Calculated properties

formula & symmetry & system & experimental value & theory & shear modulus [GPa] & Young's modulus [GPa] \\
\hline
orthorhombic Sn$_2$PdEu & Cmcm & - & - & DFT-r2SCAN & 25 & 66 \\
orthorhombic NiMgSiO$_4$ & Imma & - & - & r²SCAN+U & 120 & 301 \\
monoclinic Be$_2$LiNaN$_2$ & P2$_1$ & - & - & r²SCAN+rVV10 & 45 & 114 \\
orthorhombic Sn$_2$IrEu & Cmcm & - & - & DFT-r2SCAN & 42 & 107 \\
tetragonal YLiTe$_2$ & I4$_1$/amd & - & - & DFT-r2SCAN & 25 & 62 \\
orthorhombic caesium niobate & Pbcm & - & - & DFT-r2SCAN & 9 & 23 \\
hexagonal Rh$_3$EuB$_2$ & P6/mmm & - & - & DFT-r2SCAN & 108 & 275 \\
tetragonal Zn$_2$BaSb$_2$ & I4/mmm & - & - & DFT-r2SCAN & 11 & 31 \\
cubic uranium(IV) oxide & Fm$\bar{3}$m & - & shear modulus = 83.1 GPa, Young's modulus = 225 GPa (ceramic, 298 K, extrapolated to zero porosity) & r²SCAN+U & 87 & 228 \\
CoMn2O5(OH) & P21 & - & - & r²SCAN+rVV10 & 150 & 370 \\
rhombohedral AlCu$_3$Mg$_2$ & R$\bar{3}$m & - & - & DFT-r2SCAN & 65 & 161 \\
orthorhombic IrCs$_2$O$_3$ & Immm & - & - & r²SCAN+rVV10 & 20 & 54 \\
orthorhombic OsTeSe & Pmn2$_1$ & - & - & DFT-r2SCAN & 90 & 222 \\
Ti5InC4 & R-3m & - & - & DFT-r2SCAN & 140 & 335 \\
SmRu & Pnma & - & - & DFT-PBE & 26.7 & 72 \\
tetragonal BiY$_3$O$_4$Br$_4$ & P4mm & - & - & r²SCAN+rVV10 & 29.2 & 70.8 \\
orthorhombic In$_4$IrCa & Pmma & - & - & DFT-r2SCAN & 40 & 102 \\
orthorhombic Cr$_2$SrO$_3$ & Cmmm & - & - & r²SCAN+rVV10 & 66 & 165 \\
CeRu2P2 & I4/mmm & - & - & DFT-r2SCAN & 102 & 246 \\
orthorhombic Ga$_2$AuLa & Cmcm & - & - & r²SCAN+rVV10 & 45 & 115 \\
Cs2LiVO4 & Cmc21 & - & - & r²SCAN+rVV10 & 12 & 34 \\
tetragonal AlPt$_4$Sc & P4/mmm & - & - & DFT-r2SCAN & 93 & 243 \\
orthorhombic SnAu$_2$HgSe$_4$ & I222 & - & - & r²SCAN+rVV10 & 11.8 & 30.7 \\
trigonal ZnAgYAs$_2$ & P3m1 & - & - & r²SCAN+rVV10 & 28 & 75 \\
orthorhombic AlNaK$_2$As$_2$ & Ibam & - & - & r²SCAN+rVV10 & 17 & 42 \\
stannite copper cobalt germanium sulfide & - & - & - & DFT-PBE & 35 & 91 \\
trigonal Zn$_2$EuBaSi$_2$ & P$\bar{3}$m1 & - & - & DFT-r2SCAN & 41.8 & 100 \\
orthorhombic Be$_4$WTiB$_4$ & Cmmm & - & - & DFT-r2SCAN & 194 & 453 \\
tetragonal GaIr$_4$Co$_2$W & P4/mmm & no spin & - & DFT-r2SCAN & 160 & 409 \\
trigonal HgMg$_2$As$_2$ & P3m1 & - & - & r²SCAN+rVV10 & 23 & 61 \\
Ce2ScCo6 & P-3m1 & no spin & - & DFT-PBE & 40 & 110 \\
beta-Zn$_2$BaAs$_2$ & - & - & - & DFT-r2SCAN & 28 & 71 \\